| Formula | Symmetry | System | Theory | Result | measured |
|---|---|---|---|---|---|
| Y3Fe4Si4 | I-43m | neutral Y-on-Fe antisite, 33-atom cell | MS-PBEl | density of states within about 0.4 eV of the Fermi energy 0.602 states/eV per atom | - |
| WV₃ | P4/mmm, #123 | niobium incorporated on the tungsten sublattice (Nb(W)), 1 in 8 | LDA | density of states within about 0.4 eV of the Fermi energy 1.372 states/eV per atom | - |
| AlAgPtRu | F4̄3m, #216 | neutral aluminum antisite on the silver site (AlAg), 32-atom cell | r²SCAN | density of states within about 0.4 eV of the Fermi energy 0.707 states/eV per atom | - |
| AlZn₅Sr₆ | P2/m, #10 | tin incorporated on the aluminum sublattice (SnAl), 1 in 4 | GGA-PBEsol | density of states within about 0.4 eV of the Fermi energy 0.663 states/eV per atom | - |
| MnPt5P | P4/mmm | - | HSE | density of states within about 0.4 eV of the Fermi energy 0.331 states/eV per atom; spin polarization near the Fermi level 12.03 %; maximum site-projected spin moment 4.425 Bohr magnetons | ordered moment = 3.051 μB (for Mn, 9 K, powder neutron diffraction) |
| Y2Pt9Ag | P4/mmm | neutral Pt vacancy (site 4 of 4), 24-atom cell | BEEF-vdW | density of states within about 0.4 eV of the Fermi energy 0.768 states/eV per atom | - |
| VW3Se8 | Pmm2 | neutral W vacancy (site 1 of 3), 24-atom cell | rev-vdW-DF2 | density of states within about 0.4 eV of the Fermi energy 0.382 states/eV per atom | - |
| Zr6PdSn2 | P31m | neutral Sn interstitial, 27-atom cell | r²SCAN | density of states within about 0.4 eV of the Fermi energy 0.755 states/eV per atom | - |